Crystal  Symmetry  System  Functional  Remark  Result  observed
rhombohedral GaLaO₃  R-3c  +2.4% axial strain in the [1-100] direction  LDA  -  calculated lowest direct bandgap 3.451 eV  unstrained GaLaO3 (Pnma): band gap 4.4 eV
SbI3Br2Cl6  P-1  at 3 GPa  DD-RSH-CAM  -  calculated E_gap 2.5 eV  -
Co4Ni2Al5In  I4/mmm  -  HISS  -  volume per atom 12 Å³/atom  -
orthorhombic HgP₂  Pna2₁  -  HLE17  -  electron effective mass m* 0.25 m0  -
tetragonal AlCu₂InSe₄  I-4  (001) biaxial strain, ε∥ = +1.5%, ε⊥ = 0  HSE06  -  calculated lowest direct bandgap 1.404 eV; E_strain 4.205 meV/atom; average in-plane stress (tensile positive) 1.841 GPa  -
rhombohedral IrO₁₂Sm₆  R-3  lattice parameters set to La₆IrO₁₂ values  r²SCAN  doubtful  magnetization M 1.4 μ_B/atom  -
tetragonal MnNNi₂Pt  P4/mmm  -  HSE06  doubtful  formation energy from the elements -0.3 eV atom⁻¹  -
orthorhombic Au₂In  Cmcm  -  MACE-MPA-0 (machine-learned potential)  doubtful: it relaxed to a cell whose proportions differ from the given one's by over 8%; without LO-TO splitting  highest phonon wavenumber at q = 0 (without LO–TO splitting) 130 cm-1  -
orthorhombic CdHg₄Se₃Te₂  Imm2  -  Stillinger-Weber (force field)  -  lowest optical phonon frequency at Γ (imaginary shown as negative) 33.85 cm-1  -
monoclinic GaMgScSe₂Te₂  C2  -  r2SCAN+rVV10  -  hole effective mass (harmonic mean over directions) 0.828 m0  -
TiPtSi  Pnma  -  PBEsol  -  bulk modulus B 206 GPa  -
hexagonal CsRbS  P6₃/mmc  -  PBEsol  -  bulk modulus B 18 GPa  -
YFI2  P63/mmc  +1.5% biaxial strain in the (11-20) plane  rVV10  without LO-TO splitting  highest phonon wavenumber at q = 0 (without LO–TO splitting) 280 cm-1  -
trigonal Al₂Co₇  P-3m1  -  EAM (force field)  -  bulk modulus B 179 GPa  -
monoclinic AlKTe₂  C2  -  PBEsol  -  electron effective mass m* 0.73 m0  -
orthorhombic AgCu₂Ru  Pmm2  -  PET-OMAD-S (machine-learned potential)  without LO-TO splitting  highest phonon wavenumber at q = 0 (without LO–TO splitting) 237 cm-1  -
orthorhombic Al₃GaW₄Zr₄  Amm2  lattice parameters set to Zr₄Nb₄Al₃Ga values  PBEsol  -  electronic density of states near the Fermi level (within about 0.4 eV) 0.542 states/eV per atom  -
monoclinic Al₂As₄In₄NSb  Pm  -  HSE06  -  volume per atom 25 Å³/atom  -
tetragonal Ge₂Ru₂Sr  I4/mmm  -  r²SCAN  -  ρ(300 K) 28 μΩ cm  -
C54 TiSi2  Fddd  -  r2SCAN+SOC  -  electronic density of states near the Fermi level (within about 0.2 eV) 0.345 states/eV per atom  -
lonsdaleite Si  -  ε_biax = +0.75% in the (0001) plane  SCC-DFTB (tight binding)  -  calculated lowest direct bandgap 1.170 eV  unstrained Si (Fd-3m): smallest direct gap 3.4 eV (298 K, at Γ)
orthorhombic ordered Cd₀.₅Zn₀.₅Te  Pmc2₁  +3% shear deformation between [100] and [001]  PBEsol  without LO-TO splitting  highest phonon wavenumber at q = 0 (without LO–TO splitting) 179 cm-1  -
rhombohedral Br₆SrTh  R-3  (0001) biaxial strain, ε∥ = +2%, ε⊥ = 0  r²SCAN  -  E_strain 2.027 meV/atom; average in-plane stress (tensile positive) 0.382 GPa  -
tetragonal BaHNaO  P4/nmm  -  PBEsol  -  formation energy from the elements -1.4 eV atom⁻¹  -
Tl2PbCl6  P-3m1  -  mBEEF  -  electron effective mass m* 0.87 m0  -
TiW3  P4/mmm  -  LDA  -  electronic density of states near the Fermi level (within about 0.2 eV) 0.820 states/eV per atom; mean Fermi velocity ⟨vF⟩ 5.364 10⁵ m/s  -
monoclinic Ba₃MoO₆  C2/m  ε_biax = +2% in the (010) plane  PBEsol  -  lowest optical phonon frequency at Γ (imaginary shown as negative) 71.76 cm-1; average high-frequency dielectric constant 4.911; mean long-wavelength refractive index 2.216  -
rhombohedral CoF₆Rb  R-3m  -  HSE06  -  volume per atom 16 Å³/atom  -
cubic O₆OsRb₂Sr  Fm-3m  -  PBEsol  doubtful  hole effective mass (harmonic mean over directions) 2.818 m0  -
cubic GeO₈SiZn₄  F-43m  -  WC  doubtful: it includes the strain energy of another functional's geometry  mixing energy relative to Zn₂GeO₄ and Zn₂SiO₄ in the Fd-3m structure 5.160 meV/atom  -
tetragonal Au₂Pd  I4/mmm  -  r²SCAN  -  formation energy from the elements -0.1 eV atom⁻¹  -
BaAuZn2Ga  I4mm  -  PBEsol  without LO-TO splitting  highest phonon wavenumber at q = 0 (without LO–TO splitting) 181 cm-1  -